We ran r2SCAN on Cu₂TlAlSeS₃ (space group P1, triclinic) and found that its cell volume per atom is 21.0 Å³ per atom.
As measured, SiO2 (P3221) has a volume of 12.55 Å³/atom (diffraction). When SiO2 (space group I-42d) is calculated with r2SCAN+D3(BJ)-ATM, the cell volume per atom is 14.5 Å³ per atom.
When AlLa₃Y₂ (space group P4/mmm, tetragonal) is calculated with mBEEF, the cell volume per atom is 32.7 Å³ per atom.
We ran HSE06 on BaCoNiP₂ (space group I4̄m2, tetragonal) and found that its cell volume per atom is 18.1 Å³ per atom.
When Pb₄CdS₃Se₂ (space group I4mm, tetragonal) is calculated with PBEsol, the cell volume per atom is 25.7 Å³ per atom.
We ran HSE06 on In₂Ga₃P₄Sb (space group R3m, rhombohedral) and found that its cell volume per atom is 24.2 Å³ per atom.
In the lab, Nb2O5 (C2/c) shows a volume of 11.91 Å³/atom (diffraction). When Nb₂O₅ (niobium(V) oxide) (space group P2₁/m, monoclinic) is calculated with r2SCAN+D3(BJ), the cell volume per atom is 12.5 Å³ per atom.
When Cs₂TeI₄ (space group I4/mmm, tetragonal) is calculated with r2SCAN+D4, the cell volume per atom is 52.4 Å³ per atom.
When W₂Sn₂SSe₇ (space group P3m1, trigonal) is calculated with rVV10, the cell volume per atom is 23.4 Å³ per atom.
We ran r2SCAN on Ti₅VAl₂C₄ (space group P3m1, trigonal) and found that its cell volume per atom is 12.3 Å³ per atom.
When Ag2CdSiTe4 (space group I-42m) is calculated with PBEsol, the cell volume per atom is 30.6 Å³ per atom.
We ran PBEsol on Hg₄SeS₃ (space group Amm2, orthorhombic) and found that its cell volume per atom is 27.6 Å³ per atom.